{"compound": "hexagonal MoP", "space_group": "P-6m2, No. 187", "system": "(11-20) slab, t_film = 11.2 Å", "method": "GGA-PBEsol", "E_vac − E_F [eV]": 4.63}
{"compound": "AuCuIn4", "space_group": "I422", "system": "(100) surface, 10.2 Å film", "method": "GGA-PBEsol", "E_vac − E_F [eV]": 4.09}
{"compound": "fluorite-type PtAl2", "space_group": "Fm-3m", "system": "(110) surface, 12.5 Å film", "method": "optB86b-vdW", "E_vac − E_F [eV]": 4.70}
{"compound": "trigonal ordered Sn₁.₅Ge₀.₅C", "space_group": "P3m1, No. 156", "system": "(11-20) slab, t_film = 5.7 Å", "method": "GGA-PBEsol", "E_vac − E_F [eV]": 4.18}
{"compound": "costibite CoSbS", "system": "(010) slab, t_film = 9.7 Å", "method": "GGA-PBEsol", "E_vac − E_F [eV]": 4.35}
{"compound": "HfTiSi2", "space_group": "Pmc21", "system": "(010) surface, 15.4 Å film", "method": "RPBE", "E_vac − E_F [eV]": 3.52}
{"compound": "rock-salt LaTe", "space_group": "Fm-3m", "system": "(110) surface, 6.8 Å film", "method": "rVV10", "E_vac − E_F [eV]": 3.00}
{"compound": "Sb₂Te₃", "system": "point defect Bi_Te (3-fold site) in a sheet, substitution level 1/21", "method": "PBE+D3", "remark": "doubtful", "E_vac − E_F [eV]": 5.00}
{"compound": "monoclinic VScB₂", "space_group": "P2₁/m, No. 11", "system": "(010) slab, t_film = 9.2 Å", "method": "GGA-PBEsol", "E_vac − E_F [eV]": 3.62}
{"compound": "NiB", "space_group": "Cmcm", "system": "(001) surface, 10.4 Å film", "method": "GGA-PBEsol", "E_vac − E_F [eV]": 5.30}
{"compound": "HfTiGe2Si2", "space_group": "F222", "system": "(110) surface, 8.6 Å film", "method": "GGA-PBEsol", "E_vac − E_F [eV]": 4.16}
{"compound": "Ag3Pd", "space_group": "Pm-3m", "system": "(111) surface, 9.4 Å film", "method": "GGA-PBE", "E_vac − E_F [eV]": 4.58}
{"compound": "TaCo2Al", "space_group": "P4/mmm", "system": "(110) surface, 9.8 Å film", "method": "r²SCAN", "E_vac − E_F [eV]": 4.63}
{"compound": "monoclinic Sn₂Ni₃Sb₂", "space_group": "C2/m, No. 12", "system": "(001) slab, t_film = 5.2 Å", "method": "GGA-PBE", "E_vac − E_F [eV]": 4.24}
{"compound": "tetragonal MoW₂Si₆", "space_group": "I4/mmm, No. 139", "system": "(110) slab, t_film = 6.8 Å", "method": "optB88-vdW", "E_vac − E_F [eV]": 4.47}
{"compound": "TiTaS2Te2", "space_group": "C2/m", "system": "sheet, 1 layer", "method": "PBE+D3(BJ)", "E_vac − E_F [eV]": 4.64}
{"compound": "hexagonal PtLi", "space_group": "P-6m2, No. 187", "system": "(11-20) slab, t_film = 8.3 Å", "method": "GGA-PBEsol", "E_vac − E_F [eV]": 3.88}
{"compound": "Mo₄Ta", "system": "slab cut parallel to the (0001) plane, thickness ≈ 14 Å, indexed as {111} in the underlying cubic cell", "method": "LDA", "E_vac − E_F [eV]": 4.27}
{"compound": "monoclinic Cu₂GeSe₃", "space_group": "Cc, No. 9", "system": "(010) slab, t_film = 5.9 Å", "method": "SCAN", "E_vac − E_F [eV]": 5.51}
{"compound": "orthorhombic AgAs₂", "space_group": "Pnnm, No. 58", "system": "(001) slab, t_film = 11.3 Å", "method": "GGA-PBE", "E_vac − E_F [eV]": 4.18}
{"compound": "cubic GaPtFeMn", "space_group": "F-43m, No. 216", "system": "(110) slab, t_film = 4.2 Å", "method": "GGA-PBE", "E_vac − E_F [eV]": 4.39}
{"compound": "rhombohedral TaS₂", "space_group": "R-3m, No. 166", "system": "2D sheet, 5-layer slab", "method": "GGA-PBE", "E_vac − E_F [eV]": 5.17, "experiment": "TaS2 (P63/mmc): work function = 5.6 eV"}
{"compound": "tetragonal IrO₂", "space_group": "P4₂/mnm, No. 136", "system": "(100) slab, t_film = 11.4 Å", "method": "r²SCAN+D3(BJ)", "E_vac − E_F [eV]": 6.14}
{"compound": "WMoTe4", "space_group": "Pmn21", "system": "sheet, 1 layer", "method": "optB88-vdW", "remark": "doubtful: the result may have an error that comes from the set-up or the analysis", "E_vac − E_F [eV]": 4.56}